ordered Ga0.5Al0.5As (space group P-4m2, #115), silicon incorporated on the aluminum sublattice (Si(Al)), 1-in-8 doping, with +2% equibiaxial strain parallel to (001)
functional: PBE
lattice constant a: 4.144 Å
lattice parameter c: 5.663 Å
mean distance between the dopant and its 4 nearest neighbours: 2.446 Å
relative change in mean atomic volume: 0.257 %

Ag2F (space group P-3m1), (10-10) surface, 7.5 Å film
functional: MS2
remark: doubtful: it includes the strain energy of another functional's geometry
surface energy σ: 0.8 J m⁻²

platinum palladium nickel silicide (PtPd3Ni2Si3) (space group Amm2, #38)
functional: PET-OMat-S (machine-learned potential)
bulk modulus: 180 GPa

hafnium zirconium titanium nitride (HfZrTiN3) (space group P3m1, #156), neutral titanium-on-zirconium antisite defect (Ti(Zr)), (0001)-oriented, in-plane biaxial strain of +1.5%, supercell size 24 atoms
functional: PBEsol
mean outward NN displacement Δr around the defect: -0.050 Å
maximum atomic displacement in the host lattice: 0.064 Å

ordered Ga0.5Al0.5Sb (space group P-4m2, #115)
functional: PBEsol
lattice constant a: 4.336 Å
lattice parameter c: 6.130 Å

Hf3GeO8 (space group C2/m, #12)
functional: PBEsol
enthalpy of formation: -3.1 eV atom⁻¹

Na2Ba6BiSbO12 (space group R-3)
functional: PBE
remark: doubtful: it includes the strain energy of another functional's geometry
alloy formation enthalpy from the R-3c parent compounds NaBa3BiO6 and NaBa3SbO6: 0.459 meV atom⁻¹

alpha-cristobalite SiO2 (space group P43212), (001) surface, 5.3 Å film
functional: HSE06
computed smallest direct gap: 4.998 eV
measured: bulk SiO2 (P42/mnm): optical gap 8.75 eV (single crystal, 290 K, optical absorption threshold)

magnesium zinc oxide (Mg5ZnO6) (space group C2/m, #12), fluorine incorporated on the oxygen sublattice (F(O)) (next to 4 Mg and 2 Zn), 1 in every 12 substituted
functional: vdW-DF2
remark: doubtful: it includes the strain energy of another functional's geometry
substitutional energy: 1.3 eV

ordered Ge0.5Si2Sn0.5C2 (space group Cm, #8), aluminum incorporated on the silicon sublattice (Al(Si)) (site 1 of 4), 1 in every 12 substituted
functional: optB86b-vdW
electronic DOS in a window of about ±0.4 eV centered on the Fermi energy: 0.056 states/eV per atom

ordered PbS0.6Te0.4 (space group R-3m, #166)
functional: LDA
electron effective mass: 0.11 m_e

palladium arsenide (PdAs2) (space group C2/c, #15), (001)-oriented surface, 8.0 Å thick layer
functional: PBE
work function Φ: 4.7 eV

tantalum selenide (TaSe2) (space group C2/m, #12)
functional: PBE
remark: doubtful: it includes the strain energy of another functional's geometry
enthalpy of formation: -0.8 eV atom⁻¹

half-Heusler YPtSb, (110)-oriented surface, 11.5 Å thick layer
functional: r²SCAN+rVV10
surface energy σ: 1.4 J m⁻²

BP (space group P6_3/mmc, #194), silicon incorporated on the phosphorus sublattice (Si(P)), 1 in every 18 substituted
functional: rev-vdW-DF2
substitutional energy: 1.7 eV

B2 ScAg (space group Pm-3m)
functional: PW91
atomic volume: 20 Å^3/atom
measured: volume 19.86 Å³/atom (diffraction)

HfZrCN (space group R3m, #160), bismuth incorporated on the zirconium sublattice (Bi(Zr)), 25% Bi-doped
functional: PBE
lattice constant a: 3.320 Å
lattice parameter c: 16.30 Å
mean distance between the dopant and its 6 nearest neighbours: 2.467 Å
relative change in mean atomic volume: 4.651 %

aluminum niobium oxide (AlNbO4) (space group Pbcn, #60), (010)-oriented surface, 5.6 Å thick layer
functional: PBE0
ionization potential: 8.9 eV

ordered LiGa0.5Al0.5O2 (space group C222_1, #20), silver incorporated on the lithium sublattice (Ag(Li)) (site 1 of 2), 1 in every 8 substituted
functional: HSEsol
computed widest gap in the density of states around EF: 4.036 eV
computed HOMO-LUMO gap: 4.036 eV

ordered ZrGe0.5Si0.5O4 (space group I-4, #82), neutral oxygen-site vacancy (V(O)) (next to 1 Si), calculated in a cell of 24 atoms
functional: PBEsol
computed widest gap in the density of states around EF: 2.018 eV
computed HOMO-LUMO gap: 2.018 eV

anhydrite (CaSO4) (space group Cmcm, #63), (100)-oriented surface, 10.5 Å thick layer
functional: r²SCAN+D3(BJ)-ATM
ionization potential: 7.8 eV

ordered In0.5Ga0.5N (space group P3m1, #156), (11-20)-oriented surface, 6.7 Å thick layer
functional: PBE+D3(BJ)
computed band-gap energy: 1.0 eV
measured: In0.5Ga0.5N (alloy, wurtzite, P63mc): band gap 1.75 eV (film, 295 K, optical absorption)

ordered InSe0.5S0.5 (space group P-3m1, #164), two-dimensional structure, 1-layer
functional: PBE
computed band-gap energy: 1.7 eV

VMn (space group Pm-3m), (110) surface, 8.0 Å film
functional: PBE
remark: doubtful
electronic DOS in a window of about ±0.2 eV centered on the Fermi energy: 1.010 states/eV per atom

intermetallic PtCuAl3 (space group P3m1, #156), neutral copper-on-platinum antisite defect (Cu(Pt)), calculated in a cell of 30 atoms
functional: PBE
electronic DOS in a window of about ±0.4 eV centered on the Fermi energy: 0.232 states/eV per atom

CdI2-type MgI2, two-dimensional structure, 2 monolayers
functional: GLLB-SC
computed band-gap energy: 6.2 eV

Hf2TiIrSi4 (space group Pm), Zr substituting for Hf (site 1 of 2), 12.5% Zr
functional: PBEsol
electronic DOS in a window of about ±0.4 eV centered on the Fermi energy: 0.468 states/eV per atom

ordered In0.25Al0.75As (space group Amm2, #38)
functional: PBEsol
atomic volume: 24 Å^3/atom

ordered GeTe0.25Se0.75 (space group R3m, #160)
functional: PET-OMAD-S (machine-learned potential)
bulk modulus: 37 GPa
measured: GeTe0.25Se0.75 (alloy, P63mc): bulk modulus 20 GPa (synchrotron powder XRD in a diamond anvil cell)

gallium telluride (GaTe) (space group R3m, #160), two-dimensional structure, 2 monolayers
functional: SCAN
electron effective mass: 0.27 m_e

AgInTe2 (space group I-42d)
functional: LDA
atomic volume: 32 Å^3/atom
measured: volume 33.02 Å³/atom (diffraction)

4H-SnS2 (space group P63mc)
functional: PBE+D3(BJ)
atomic volume: 23 Å^3/atom